Simulation summary

α-magnesium hydride by PBE0 -> calculated direct gap E<sub>g</sub>,dir 6.561 eV
CuInGeS4 [I-4] by TASK -> calculated direct gap E<sub>g</sub>,dir 2.132 eV
Ga3PAs2 [P3m1], +1% uniaxial strain along [0001] by DFT-PBEsol -> calculated direct gap E<sub>g</sub>,dir 0.682 eV
AlYI<sub>4</sub> [C2/m, #12] by hybrid DFT (HSE06) -> calculated direct gap E<sub>g</sub>,dir 1.197 eV
NaSbSe<sub>3</sub> [C2/m, #12] by hybrid DFT (HSE06) -> calculated direct gap E<sub>g</sub>,dir 1.888 eV
ordered In<sub>0.25</sub>Al<sub>0.75</sub>As [I-42m, #121] by DFT (r2SCAN) -> calculated direct gap E<sub>g</sub>,dir 1.877 eV
TeI3 [Cm], on the lattice of TeBr3 by HISS+SOC -> calculated direct gap E<sub>g</sub>,dir 1.431 eV
zinc-blende magnesium selenide [F-43m, #216], (111)-plane biaxial strain: +2.4% by hybrid DFT (HSE06) -> calculated direct gap E<sub>g</sub>,dir 3.311 eV; vs measured: unstrained MgSe (zinc blende, F-43m): band gap 4.05 eV (300 K)
SrCa5O6 [C2/m], -1.5% biaxial strain in the (001) plane by hybrid DFT (HSE06) -> calculated direct gap E<sub>g</sub>,dir 5.445 eV
ordered Cs<sub>0.5</sub>Rb<sub>0.5</sub>KAuSb [Pm, #6], (001)-plane biaxial strain: -0.5% by hybrid DFT (HSE06) -> calculated direct gap E<sub>g</sub>,dir 1.616 eV
BiTeF [P6<sub>3</sub>mc, #186], (0001)-plane biaxial strain: -2% by hybrid DFT (HSE06) -> calculated direct gap E<sub>g</sub>,dir 2.237 eV, strain energy 6.040 meV/atom, average in-plane normal stress (+ tensile, − compressive) -1.694 GPa
Mg<sub>4</sub>NaSb<sub>3</sub> [P4/mmm, #123], P = 2 GPa by HISS+SOC -> calculated direct gap E<sub>g</sub>,dir 1.311 eV
ordered Ga<sub>0.75</sub>Al<sub>0.25</sub>P<sub>0.5</sub>As<sub>0.5</sub> [P3m1, #156] by OFR2 -> calculated direct gap E<sub>g</sub>,dir 1.245 eV
ordered CaAs<sub>0.25</sub>P<sub>2.75</sub> [P1, #1] by DFT-PBEsol -> calculated direct gap E<sub>g</sub>,dir 1.003 eV
ordered Sc<sub>0.5</sub>Al<sub>0.5</sub>N [Pmn2<sub>1</sub>, #31] by HSEsol -> calculated direct gap E<sub>g</sub>,dir 3.730 eV
CaBiAsO6 [P312], +1% biaxial strain in the (11-20) plane, other dimensions held by GLLB-SC -> calculated direct gap E<sub>g</sub>,dir 3.698 eV
KSbS<sub>2</sub> [C2/c, #15] by B1WC -> calculated direct gap E<sub>g</sub>,dir 2.468 eV; vs measured: band gap 1.67 eV (polycrystal, 300 K, database entry flagged as not calculated)
ordered Ga<sub>0.25</sub>Al<sub>0.75</sub>As<sub>0.5</sub>P<sub>0.25</sub>Sb<sub>0.25</sub> [Pm, #6], (001)-plane biaxial strain: -1% by hybrid DFT (HSE06) -> calculated direct gap E<sub>g</sub>,dir 0.926 eV, strain energy 2.412 meV/atom, average in-plane normal stress (+ tensile, − compressive) -1.645 GPa
Sc<sub>3</sub>Na<sub>2</sub>RbS<sub>6</sub> [Cm, #8], using the RbNa<sub>2</sub>Sc<sub>3</sub>Se<sub>6</sub> cell parameters by hybrid DFT (HSE06) (remark: doubtful: a control may not isolate what it is meant to, or may not be quite as described) -> calculated direct gap E<sub>g</sub>,dir 3.393 eV
LiSb<sub>3</sub>O<sub>4</sub>Cl<sub>2</sub> [Amm2, #38], +3% biaxial strain parallel to (100), zero out-of-plane strain by hybrid DFT (HSE06) -> calculated direct gap E<sub>g</sub>,dir 3.369 eV, strain energy 10.81 meV/atom, average in-plane normal stress (+ tensile, − compressive) 3.164 GPa
TaNS [R-3m, #166] by DFT (LDA) -> calculated direct gap E<sub>g</sub>,dir 0.622 eV
magnesium aluminate spinel [Fd-3m, #227], +2% strain along [110], no Poisson relaxation by HISS -> calculated direct gap E<sub>g</sub>,dir 8.073 eV
MoLuO<sub>4</sub>Cl [P-1, #2], (001)-plane biaxial strain: -1% by optB88-vdW -> calculated direct gap E<sub>g</sub>,dir 3.142 eV
β-indium monoselenide, uniaxial strain ∥ [11-20]: -1% by HSE06+D3 -> calculated direct gap E<sub>g</sub>,dir 1.344 eV; vs measured: InSe (P63/mmc): band gap 1.34 eV (as the energy of the lowest free exciton, at 17 K, by optical absorption, on a single crystal)